Computed values

Within GGA-PBEsol, Ag1 Ga1 O8 S1 Se1 [C2/m, no. 12] (C2/m atomic arrangement with 0% mixed pairs) is found to have a volume of 13 Å3/atom.
ordered Zr0.2Ti0.8Se2 [P-3m1, no. 164] (external pressure of 4 GPa) was studied in r2SCAN+D3(BJ), where its volume equals 21 Å3/atom.
Co1 F6 Ga1 Rb1 [P312, no. 149] was studied in GGA-PBEsol, where its volume equals 16 Å3/atom.
Measurements on unstrained In2O3 (Ia-3) find a volume of 12.94 Å³/atom (diffraction). cubic In2O3 ((111) plane strained biaxially by +0.75%) was studied in r²SCAN, where its volume equals 13 Å3/atom.